Computed values

* trigonal Hf$_2$Zr$_3$N$_4$ (space group P$\bar{3}$m1): SevenNet-l3i5 (machine-learned potential) volume per atom 13.4 Å3/atom
* trigonal AgHf$_2$N$_3$ (space group P$\bar{3}$m1): PBEsol volume per atom 12.6 Å3/atom
* monoclinic Y$_2$O$_3$ (space group C2/m), under an applied pressure of 5 GPa: r2SCAN d$_{max}$ from O to its first coordination shell 2.666 Å, ΔV/V -3.059 %
* monoclinic Sr$_2$GeO$_2$Se$_2$ (space group C2/m), in the Sr$_2$GeO$_2$S$_2$ lattice: r2SCAN harmonic mean of the directional hole effective masses 0.795 m_0
* Ga2Al6P6BiSb (space group Cm), at 1 GPa: LDA calculated band-gap energy 0.00 eV
* Heusler InMnAu$_2$, in the MgMnAu$_2$ lattice: PBEsol mean nearest-neighbour (NN) spacing 2.767 Å, average of the 8 shortest interatomic distances from the In site 2.767 Å
* La3Pd4Zn4 (space group Immm): r2SCAN E$_f$ -0.72 eV atom⁻¹
* stannite-type Ag$_2$ZnSnS$_4$: AK13 50th-percentile optical transition energy 6.243 eV
* orthorhombic W$_2$Co$_3$Ag$_3$ (space group Amm2), under an applied pressure of 7.5 GPa: SevenNet-l3i5 (machine-learned potential) volume per atom 14.3 Å3/atom
* tetragonal BaCu$_2$O$_2$ (space group I4$_1$/amd): HSE12 calculated band-gap energy 3.08 eV
* tetragonal RuCoSi (space group P4/nmm), +1.5% (001) biaxial strain: PBEsol density of electronic states g(E) within roughly 0.2 eV on either side of the Fermi level 1.181 states/eV per atom, spin polarization ratio near the Fermi energy 6.30 %, highest spin moment of any atom 0.408 μ_B, E(ε) − E(0) 6.065 meV/atom, half-trace of the in-plane stress tensor (compression negative) 5.394 GPa
* orthorhombic LaTaO$_4$ (space group Cmc2$_1$): HSE06 calculated band-gap energy 4.97 eV
* MnCo3Ni2 (space group Amm2): PET-OMat-S (machine-learned potential) G$_{Hill}$ 107.5 GPa, aggregate Young's modulus Y (VRH) 267.8 GPa, Poisson's ratio (Hill) 0.245, polycrystalline longitudinal elastic wave velocity v$_l$ 5.965 km/s, speed of sound (shear waves, polycrystal) 3.466 km/s, Θ$_D$ (elastic) 518.1 K
* orthorhombic Ca$_2$CdPSb (space group Cmc2$_1$), [100] axis strained uniaxially by +0.5%: PBEsol volume per atom 26.0 Å3/atom
* cubic LiVRhTl (space group F$\bar{4}$3m): PBEsol volume per atom 14.9 Å3/atom
* trigonal Li$_2$HfF$_6$ (space group P$\bar{3}$1m), under an applied pressure of 9 GPa: PBEsol lowest ω$_{opt}$(Γ) (< 0 if imaginary) 134.5 cm⁻¹, average high-frequency dielectric constant 2.428, n$_∞$ (orientational average) 1.558, birefringence Δn (n$_e$ − n$_o$) 0.002
* monoclinic Mg$_2$CdBr$_6$ (space group C2/m): rev-vdW-DF2 volume per atom 27.6 Å3/atom
* rhombohedral Hf$_5$Al$_2$N$_3$ (space group R$\bar{3}$m): N12 volume per atom 14.5 Å3/atom
* hexagonal YSn$_3$N$_4$ (space group P6$_3$/mmc): r2SCAN mass density 7.148 g/cc, mean nearest-neighbour (NN) spacing 2.335 Å, cell length a 3.284 Å, lattice parameter c 24.92 Å, average of the 6 shortest interatomic distances from the Sn site 2.518 Å
* monoclinic C$_{10}$H$_4$Br$_2$N$_4$S$_4$ (space group P2$_1$/c): rVV10 volume per atom 14.9 Å3/atom [lab value: volume = 15.41 Å³/atom (296 K, diffraction)]
* HfZr3Mo2Si4 (space group Amm2), -2% biaxial strain in the (001) plane: r2SCAN d$_{max}$ from Si to its first coordination shell 2.773 Å, ε$_{zz}$ (z normal to the (001) plane) 1.332 %
* triclinic Zn$_3$STe$_2$ (space group P1): r2SCAN energy relative to the ordered C222 structure -5.766 meV/atom
* tetragonal TaIr$_3$Al$_2$ (space group P4/mmm), under an applied pressure of 5 GPa: PBEsol bulk modulus B$_0$ 289 GPa
* Ag2TiCl6 (space group R-3), on the lattice of Ag2ZrCl6: evGW@r2SCAN calculated band-gap energy 4.42 eV